First-principles data

We ran DFT (r2SCAN) on Sc5Sn intermetallic (space group Cmmm) (remark: the magnetic order is undecided) and found that its net magnetization is 0.5 μB/atom.
When defect spinel Ti3Zn2O8 is calculated with DFT (r2SCAN), the net magnetization is 0.0 μB/atom.
We ran r²SCAN+rVV10 on SrCd2As2 (strontium cadmium arsenide) (space group P-3m1) and found that its net magnetization is 0.0 μB/atom.
When Hf4N3 (hafnium nitride) (space group R-3m) is calculated with DFT (r2SCAN), the net magnetization is 0.0 μB/atom.
When LaPt2Ge3 (space group I4/mmm) is calculated with DFT (r2SCAN), the net magnetization is 0.0 μB/atom.
We ran DFT (r2SCAN) on LiY4Zn3 intermetallic (space group I4/mmm) and found that its net magnetization is 0.0 μB/atom.
We ran r²SCAN+rVV10 on Nd2Te (neodymium telluride) (space group I4/mmm) (remark: 4f moments left out) and found that its net magnetization is 0.0 μB/atom.
We ran r²SCAN+rVV10 on ordered Mg0.5Hg0.5Te (space group I-42d) and found that its net magnetization is 0.0 μB/atom.
When HoPdAs (holmium palladium arsenide) (space group Pnma) is calculated with DFT (r2SCAN) (remark: 4f moments left out), the net magnetization is 0.0 μB/atom.
We ran hybrid DFT (HSE06) on Cu12Sb3AsS16 (space group Amm2) and found that its net magnetization is 0.0 μB/atom.
When CdMn23F48 (space group P1) is calculated with r²SCAN+U, the net magnetization is 0.1 μB/atom.
We ran DFT (r2SCAN) on Zr4Cu2In5 (space group C2/m) and found that its net magnetization is 0.0 μB/atom.
When WCo23Rh24As24 (tungsten cobalt rhodium arsenide) (space group Pm) is calculated with DFT (r2SCAN) (remark: the magnetic order is undecided), the net magnetization is 0.2 μB/atom.
When Ag2CuCoO4 (space group P2/m) is calculated with PBE0, the net magnetization is 0.2 μB/atom.
We ran DFT (r2SCAN) on Nb3B4 (space group Immm) and found that its net magnetization is 0.0 μB/atom.
When Pr3DyO6 (space group R-3) is calculated with DFT (r2SCAN) (remark: 4f moments left out), the net magnetization is 0.0 μB/atom.
When ErAl2Si2 (erbium aluminum silicide) (space group P-3m1) is calculated with DFT (PBEsol) (remark: 4f moments left out), the net magnetization is 0.0 μB/atom.
We ran DFT (r2SCAN) on chalcopyrite magnesium silicon nitride and found that its net magnetization is 0.0 μB/atom.
When FeCo5Ga2 intermetallic (space group I4/mmm) is calculated with DFT (r2SCAN), the net magnetization is 1.4 μB/atom.
When orthorhombic gadolinium nickelate is calculated with r²SCAN+U (remark: the magnetic order is undecided), the net magnetization is 1.6 μB/atom. Experimentally, GdNiO3 (Pnma) has a saturation moment per atom of 1.5 μB (powder, in a saturating field, 2 K, magnetization to 14 T).
We ran DFT (r2SCAN) on Sr3Rh2Sn7 intermetallic (space group Cmmm) and found that its net magnetization is 0.0 μB/atom.
We ran hybrid DFT (HSE06) on BeFe8Ga7Te8O48 (space group P1) (remark: the magnetic order is undecided) and found that its net magnetization is 0.0 μB/atom.
When CuBe2AlTe4 (space group I-42m) is calculated with r²SCAN+rVV10, the net magnetization is 0.0 μB/atom.
We ran DFT (r2SCAN) on Y2NiInSn5 intermetallic (space group Amm2) and found that its net magnetization is 0.0 μB/atom.